How well do first-principles methods describe (C6H10N2)Br2 (P-1)?

Volume: experiment: 10.66 Å³/atom (100 K, diffraction) | calculated: HSE06+D3 10.8 Å³/atom; PET-MAD-S 1.6+D3(BJ) (machine-learned potential) 10.6 Å³/atom; rVV10 10.68 Å³/atom; LDA 9.893 Å³/atom; r2SCAN+D3(BJ) 10.51 Å³/atom; r2SCAN+rVV10 10.43 Å³/atom